Calculated properties

LaN3W [Pna2_1, #33] | HSE06 | calculated band gap Eg: 1.52 eV [measured: LaN3W (R3c): band gap 1.2 eV (powder)]
ZnGaSbTe [R3m] | DD-r2SCANH with spin-orbit coupling | calculated band gap Eg: 1.10 eV
InNa3P2 [I-42d, #122] | HSE06 | calculated band gap Eg: 1.51 eV [measured: InNa3P2 (P21/c): band gap 1.37 eV (powder, UV-Vis reflectance)]
Cl7CsNa2Pb2 [I4/mmm, #139] | HSE06 | calculated band gap Eg: 3.05 eV
NaNbO3 [R3c, #161] | GW (G0W0 from r2SCAN) | calculated band gap Eg: 4.63 eV [measured: NaNbO3 (Pbcm): band gap 3.4 eV (approximate typical value)]
ordered Na0.5Li0.5LuO2 [R3m, #160] | HSE06 | calculated band gap Eg: 5.04 eV
Hg3S2 [P3_221, #154] | DD-RSH-CAM with spin-orbit coupling | calculated band gap Eg: 1.84 eV
ordered Li3Sb0.4As0.6 [C2/m, #12] | r2SCANh | calculated band gap Eg: 1.74 eV
K2Li4Te3 [I4/mmm, #139] | G0W0 with spin-orbit coupling | calculated band gap Eg: 4.15 eV
LiO4Rb2V [Cmc2_1, #36] | HSE06 | calculated band gap Eg: 5.63 eV [measured: optical gap 3.8 eV (at an unstated temperature, by diffuse reflectance, on a polycrystalline sample)]
Cs4PtAu2 [I-42d] | HSE06 | calculated band gap Eg: 2.04 eV
TeI6 [P21/m] | HSE06 | calculated band gap Eg: 1.40 eV
BaMg2As2 [I4/mmm] | r2SCAN+rVV10 | calculated band gap Eg: 0.90 eV
K2Ru(NO)(NO2)2Cl3 [P21/m] | r2SCANh | calculated band gap Eg: 3.30 eV
K2SO4 [P63mc] | r2SCAN | calculated band gap Eg: 5.55 eV
AsScYb [P-62m, #189], without spin polarization | r2SCAN | calculated band gap Eg: 0.00 eV